Na2Pb2OsO6 (C2/m, #12) by r²SCAN -> volume 15.8 Å³ per atom
Li4MnSc3S8 (R-3m, #166) by r²SCAN -> volume 17.5 Å³ per atom
Ca5LaIn3 (P6_3/mcm, #193) by r²SCAN -> volume 32.1 Å³ per atom
CaLaPuO6 (P-31c) by r²SCAN -> volume 15.6 Å³ per atom
InAlF4 (I4/mcm, #140) by r²SCAN -> volume 13.7 Å³ per atom
Cs2HgOH (P2_1/m, #11) by r2SCAN+rVV10 -> volume 32.1 Å³ per atom
Ba2ScMoO6 (P4_2/mnm, #136) by r2SCAN+U -> volume 13.8 Å³ per atom
Ga2S3 (Cmc2_1, #36) by r2SCAN+rVV10 -> volume 20.0 Å³ per atom; vs experiment: Ga2S3 (Cc): volume 21.34 Å³/atom (294 K, diffraction)
Mn2Se3 (P-3m1, #164) by r2SCAN+rVV10 -> volume 21.0 Å³ per atom
BaCoSbO5 (C2/c, #15) by r2SCAN+U -> volume 14.3 Å³ per atom
Rh5AgIn4 (P4/mmm, #123) by r²SCAN -> volume 16.3 Å³ per atom
KGeO(PO4) (Pna21) by r²SCAN -> volume 12.5 Å³ per atom; vs experiment: volume 12.42 Å³/atom (diffraction)
La3CoPd (P21/c) by r²SCAN -> volume 26.4 Å³ per atom
K4Ac3PaS8 (R-3m) by r2SCAN+rVV10 -> volume 29.6 Å³ per atom
K2NaPbF6 (P2_1/c, #14) by r²SCAN -> volume 16.8 Å³ per atom
La5MgAl4 (P4/mmm, #123) by r²SCAN -> volume 28.5 Å³ per atom
V4Ga2CN (P-3m1, #164) by r²SCAN -> volume 11.6 Å³ per atom
BaRhPdSi2 (I-4m2, #119) by r²SCAN -> volume 21.2 Å³ per atom
Sr3PdCu (P2_1/m, #11) by r²SCAN -> volume 33.3 Å³ per atom
Rb2Np2O7 (Imma, #74) by r²SCAN -> volume 17.3 Å³ per atom
Tl3Y2NpS6 (C2/m, #12) by r2SCAN+rVV10 -> volume 26.2 Å³ per atom
CaAu2GaAl (P4/nmm, #129) by r²SCAN -> volume 20.2 Å³ per atom
Ca2Pt3AgSi4 (P-4m2, #115) by r²SCAN -> volume 17.8 Å³ per atom
BaZn3Ge2 (C2/m) by r²SCAN -> volume 20.9 Å³ per atom
K2OsBr6 (I4/mmm, #139) by r2SCAN+rVV10 -> volume 29.7 Å³ per atom; vs experiment: K2OsBr6 (Fm-3m): volume 30.35 Å³/atom (diffraction)
Y5Ir2Bi (I4/mcm, #140) by r²SCAN -> volume 26.1 Å³ per atom
KLaSiO4 (Pnma) by r²SCAN -> volume 13.9 Å³ per atom
Pr2Pd2O7 (Fd-3m, #227) by r²SCAN -> volume 13.0 Å³ per atom
C12H24MgO2 (P-1, #2) by r2SCAN+rVV10 -> volume 7.8 Å³ per atom
NbPd6Sb (P4/mmm) by r²SCAN -> volume 15.8 Å³ per atom
maricite-type AgMnVO4 by r2SCAN+U -> volume 12.5 Å³ per atom
NiPtCm2O6 (P21/c) by r2SCAN+U -> volume 12.1 Å³ per atom